Simulation summary

At the HSE06 level, CaB2O4 [P1] shows a calculated largest spacing between adjacent energy levels near the Fermi level of 7.600 eV and a calculated HOMO-LUMO energy gap ΔE_HL of 7.600 eV.
According to HSE06, CaZn7O8 [P3m1] has a calculated largest spacing between adjacent energy levels near the Fermi level of 2.633 eV and a calculated HOMO-LUMO energy gap ΔE_HL of 2.633 eV.
At the r²SCANh level, BeZn5S3Se3 [Cm] shows a calculated largest spacing between adjacent energy levels near the Fermi level of 2.977 eV and a calculated HOMO-LUMO energy gap ΔE_HL of 2.977 eV.
In the lab, GaAs0.75Sb0.25 (alloy, F-43m) shows a band gap of 1.08 eV (film, 300 K, photoemission). According to HSE06, a Ge_As center (site 1 of 2) in Ga4As3Sb [Pmm2] (1 out of 12) has a calculated largest spacing between adjacent energy levels near the Fermi level of 0.766 eV and a calculated HOMO-LUMO energy gap ΔE_HL of 0.000 eV.
At the DD-r²SCANH level, a neutral v_Y center (site 4 of 4) in Y6ScInN8 [P2/m] (supercell size: 32 atoms) shows a calculated largest spacing between adjacent energy levels near the Fermi level of 0.925 eV, a calculated HOMO-LUMO energy gap ΔE_HL of 0.000 eV, a net spin magnetisation per cell of 3 μB and a maximum site-projected spin moment of 0.324 μB.
At the HSE06 level, a Ge_As center (next to 4 Ga) in In3Ga5As8 [Fmm2] (1 out of 16) shows a calculated largest spacing between adjacent energy levels near the Fermi level of 0.602 eV and a calculated HOMO-LUMO energy gap ΔE_HL of 0.000 eV.
According to HISS, BaMnS2O8 [P321] has a calculated largest spacing between adjacent energy levels near the Fermi level of 7.468 eV, a calculated HOMO-LUMO energy gap ΔE_HL of 7.468 eV and a maximum site-projected spin moment of 4.500 μB.
At the HSE06 level, Cd2Hg2STe3 [Pmm2] shows a calculated largest spacing between adjacent energy levels near the Fermi level of 0.606 eV and a calculated HOMO-LUMO energy gap ΔE_HL of 0.606 eV.
According to vdW-DF-cx, Si5Ge4Sn [C2] has a calculated largest spacing between adjacent energy levels near the Fermi level of 0.366 eV and a calculated HOMO-LUMO energy gap ΔE_HL of 0.366 eV.
According to HSE06, a neutral v_Se center (site 3 of 4) in SnGeSi2Se8 [C2] (supercell size: 48 atoms) has a calculated largest spacing between adjacent energy levels near the Fermi level of 2.365 eV and a calculated HOMO-LUMO energy gap ΔE_HL of 2.365 eV.
According to vdW-DF2, a S_O center (site 1 of 3) in Sr2Zr3O8 [C2/m] (1 out of 16) has a calculated largest spacing between adjacent energy levels near the Fermi level of 3.422 eV and a calculated HOMO-LUMO energy gap ΔE_HL of 3.422 eV.
At the HSE12s level, a neutral Mg_Zr center in MgZrRhIn [F-43m] (supercell size: 32 atoms) (remark: doubtful) shows a calculated largest spacing between adjacent energy levels near the Fermi level of 0.344 eV and a net spin magnetisation per cell of 2 μB.
At the HSE06 level, SrMg2WN4 [Pmn21] shows a calculated largest spacing between adjacent energy levels near the Fermi level of 3.895 eV and a calculated HOMO-LUMO energy gap ΔE_HL of 3.895 eV.
At the HSE06 level, a neutral v_Al center (site 2 of 2) in Zn3Al2Sn3N8 [P-4] (supercell size: 32 atoms) (remark: doubtful: the cell, or its vacuum, may be too small for this result) shows a calculated largest spacing between adjacent energy levels near the Fermi level of 1.210 eV and a calculated HOMO-LUMO energy gap ΔE_HL of 0.000 eV.
At the HSE06 level, a neutral Te vacancy in NaAu3HfTe4 [P-43m] (36-atom cell) shows a calculated largest spacing between adjacent energy levels near the Fermi level of 1.048 eV and a calculated HOMO-LUMO energy gap ΔE_HL of 1.048 eV.
At the PBEsol level, a Zn_Al center in ScAlTa2O8 [P2/m] (1 out of 4) shows a calculated largest spacing between adjacent energy levels near the Fermi level of 2.390 eV and a calculated HOMO-LUMO energy gap ΔE_HL of 0.000 eV.
According to HSE06, a neutral v_La center in LaBiO2Te [I4mm] (supercell size: 25 atoms) (remark: doubtful: the cell, or its vacuum, may be too small for this result) has a calculated largest spacing between adjacent energy levels near the Fermi level of 0.652 eV, a calculated HOMO-LUMO energy gap ΔE_HL of 0.652 eV and a maximum site-projected spin moment of 0.355 μB.
At the HSE06 level, Cs5KBi2 [P-6m2] shows a calculated largest spacing between adjacent energy levels near the Fermi level of 0.234 eV and a calculated HOMO-LUMO energy gap ΔE_HL of 0.234 eV.
According to HSE06, Cs6AlSb3 [P21/m] has a calculated largest spacing between adjacent energy levels near the Fermi level of 1.102 eV and a calculated HOMO-LUMO energy gap ΔE_HL of 1.102 eV.
At the HSE06 level, a Sn_In center in InGa2AlAs4 [Amm2] (1 out of 8) shows a calculated largest spacing between adjacent energy levels near the Fermi level of 1.088 eV and a calculated HOMO-LUMO energy gap ΔE_HL of 0.000 eV.
Measurements on Sn2TiO4 (P42/mbc) find an optical gap of 1.5 eV (roughly, the onset of the photovoltage, at an unstated temperature, by surface photovoltage spectroscopy, on a powder). At the HSE06 level, Sn2TiO4 [P42/mbc] shows a calculated largest spacing between adjacent energy levels near the Fermi level of 1.933 eV and a calculated HOMO-LUMO energy gap ΔE_HL of 1.933 eV.
At the r²SCANh level, wolframite InTaO4 shows a calculated largest spacing between adjacent energy levels near the Fermi level of 5.185 eV and a calculated HOMO-LUMO energy gap ΔE_HL of 5.185 eV.
At the HSE06 level, an In_Ge center in Ge2N2O [Cmc21] (1 out of 16) shows a calculated largest spacing between adjacent energy levels near the Fermi level of 3.218 eV, a calculated HOMO-LUMO energy gap ΔE_HL of 0.515 eV, a net spin magnetisation per cell of 1 μB and a maximum site-projected spin moment of 0.515 μB.
At the HISS level, a neutral v_Br center in KNaHg2Br6 [R-3] (supercell size: 40 atoms) shows a calculated largest spacing between adjacent energy levels near the Fermi level of 1.743 eV, a calculated HOMO-LUMO energy gap ΔE_HL of 1.324 eV, a net spin magnetisation per cell of 1 μB and a maximum site-projected spin moment of 0.435 μB.